Q: What does DFT-PBE give for lead hafnium titanium oxide (Pb₃HfTi₂O₉) [Cmmm]?
A: The volume per atom is 13.2 Å³ per atom.

Task: estimate the DFT-PBEsol result for bismuth manganese iron oxide (Bi₂MnFeO₆) [R3] (under biaxial strain of +3% in the (0001) plane, other dimensions fixed).
Answer: density of electronic states g(E) within roughly 0.2 eV on either side of the Fermi level 0.457 states/eV per atom, spin polarization near the Fermi level -85.16 %, maximum spin magnetic moment on a single atom 3.498 μ_B and mean biaxial stress (tension positive) 9.312 GPa

Task: estimate the DFT-PBE result for HfZrGe₂O₈ [Cm].
Answer: calculated bandgap 3.40 eV

Q: What does DFT-PBEsol give for AuSbS₂ [R3m]?
A: The ρ is 7.100 g/cm^3, the average nearest-neighbour interatomic distance is 2.546 Å, the lattice parameter a is 4.022 Å, the lattice constant c is 19.17 Å and the mean first-shell distance at the S site is 2.860 Å.

Q: What does DFT-PBE give for strontium zirconium titanium oxide (Sr₂ZrTiO₆) [P4mm]?
A: The calculated bandgap is 1.87 eV.

Q: What does SevenNet-l3i5 (machine-learned potential) give for the Ru-Co-Cu compound RuCoCu₂ [Fm-3m]?
A: The elastic stiffness constant C11 is 195.3 GPa, the elastic stiffness constant C12 is 208.3 GPa and the elastic stiffness constant C44 is 117.8 GPa.

Task: estimate the DFT (LDA) result for a 2D sheet of tantalum telluride (TaTe₂).
Answer: frequency of the lowest Γ-point optical mode (negative values denote imaginary frequencies) 95.15 1/cm

Q: What does DFT-PBEsol give for Ge₅SiN₈ [I-4]?
A: The conduction-band effective mass is 0.26 m_e.

Task: estimate the MACE-MPA-0 (machine-learned potential) result for the Cr-Rh compound CrRh₃ [Pm-3m].
Answer: volume per atom 13.8 Å³ per atom

Q: What does DFT-PBEsol give for a 2D sheet of molybdenum rhenium selenide (MoReSe₄) (isotropic in-plane strain of -0.5%)?
A: The density of electronic states g(E) within roughly 0.2 eV on either side of the Fermi level is 0.409 states/eV per atom, the strain energy is 0.586 meV atom⁻¹ and the avg. in-plane σ2D (tension > 0) is -0.610 N/m.

Q: What does DFT-PBEsol give for Mn₃Co₃AsP₂ [P-6]?
A: The volume per atom is 11.3 Å³ per atom.

Task: estimate the SevenNet-l3i5 (machine-learned potential) result for Sc2MnSe4 [Fd-3m] (-4.5% uniaxial strain along [001]).
Answer: strain energy 5.221 meV atom⁻¹ and uniaxial normal stress (compression negative) -1.331 GPa

Q: What does DFT-r2SCAN give for the Ti-Mo-Cu compound TiMoCu₂ [P4mm]?
A: The volume per atom is 13.9 Å³ per atom.

Task: estimate the MACE-MPA-0+D3(BJ) (machine-learned potential) result for ZrPtS4 [P2/m].
Answer: volume per atom 20.3 Å³ per atom

Q: What does DFT-r2SCAN give for the Pd-Fe compound PdFe [Pm-3m] (constrained to the CoFe lattice)?
A: The net magnetization is 1.71 μB/atom.
Experimentally, unstrained PdFe (alloy, Fm-3m) has a saturation moment per atom of 1.685 μB (magnetic induction).

Q: What does r2SCAN+rVV10 give for SrTi3O6 [P4/mmm]?
A: The E_form is -3.08 eV/atom.